Sc₂BiO₄I (space group P4/mmm, no. 123) by rev-vdW-DF2 → volume per atom 19.2 A^3/atom
Pd₂CoNiSn₂Si₂ (space group Pm, no. 6) by MACE-MPA-0 (machine-learned potential) → volume per atom 16.0 A^3/atom
MnCo₆Pt (space group P4/mmm, no. 123), +1% uniaxial strain along [110] by PET-OMat-S (machine-learned potential) → volume per atom 11.8 A^3/atom
Pd3Cu (space group Cmmm), +0.8% biaxial strain in the (001) plane by DFT-PBEsol → volume per atom 14.0 A^3/atom
Ca₂In₂O₅ (space group Pmm2, no. 25) by DFT-PBEsol → volume per atom 15.4 A^3/atom
TaNb2MoCo8 (space group R3m) by DFT-PBEsol → volume per atom 12.1 A^3/atom
ordered Ta₀.₅Nb₀.₅P (space group Pc, no. 7) by SevenNet-0 (machine-learned potential) → volume per atom 16.0 A^3/atom
ordered NiSn₀.₇₅Si₀.₂₅ (space group Pm, no. 6) by DFT-PBEsol → volume per atom 15.2 A^3/atom
CoPt₂Ni (space group Pmm2, no. 25) by EAM (force field) → volume per atom 12.8 A^3/atom
TiMo6 (space group Fmmm), -0.8% biaxial strain in the (010) plane by SevenNet-l3i5 (machine-learned potential) → volume per atom 15.9 A^3/atom
In₂Si₂O₇ (space group C2/m, no. 12) by DFT-PBEsol → volume per atom 12.1 A^3/atom [observed: volume 11.89 Å³/atom (300 K, diffraction)]
Ti2Mo2CN (space group I-4m2), -1.2% biaxial strain in the (100) plane by PET-OMAD-S (machine-learned potential) → volume per atom 12.1 A^3/atom
HfGeO₄ (space group Cmmm, no. 65), +1.5% biaxial strain in the (001) plane by DFT-PBE → volume per atom 11.7 A^3/atom [observed: unstrained HfGeO4 (I41/a): volume 10.34 Å³/atom (diffraction)]
Sn₂CGe (space group R3m, no. 160) by PET-OMAD-S (machine-learned potential) → volume per atom 21.6 A^3/atom
Sr2FeSbO6 (space group C2/m) by PBE+U → volume per atom 12.9 A^3/atom
ordered In₀.₂Ga₀.₈As (space group R3m, no. 160) by DFT-PBE → volume per atom 24.9 A^3/atom
Th₅Sb₃ (space group P6₃/mcm, no. 193), at 4 GPa by DFT-PBEsol → volume per atom 28.2 A^3/atom
beta-WSi₂, -3% biaxial strain in the (0001) plane by DFT-PBE → volume per atom 13.1 A^3/atom [observed: unstrained WSi2 (I4/mmm): volume 13.48 Å³/atom (diffraction)]
Ga4P3As (space group Pm) by WC → volume per atom 21.1 A^3/atom
fluorite ThO₂, +2% biaxial strain in the (001) plane by DFT (r2SCAN) → volume per atom 15.1 A^3/atom [observed: unstrained ThO2 (Fm-3m): volume 14.63 Å³/atom (diffraction)]
ScAl₃C₃ (space group P6₃/mmc, no. 194), +0.75% biaxial strain in the (0001) plane by DFT (r2SCAN) → volume per atom 11.7 A^3/atom [observed: unstrained ScAl3C3 (P63/mmc): volume 11.68 Å³/atom (diffraction)]
Y₂GaVO₇ (space group Cm, no. 8), -2.25% uniaxial strain along [010] by SevenNet-l3i5 (machine-learned potential) → volume per atom 14.8 A^3/atom
κ-Co3AlC (space group Pm-3m) by SevenNet-l3i5 (machine-learned potential) → volume per atom 10.3 A^3/atom
NaLaZr₂O₆ (space group Amm2, no. 38) by DFT (LDA) → volume per atom 13.5 A^3/atom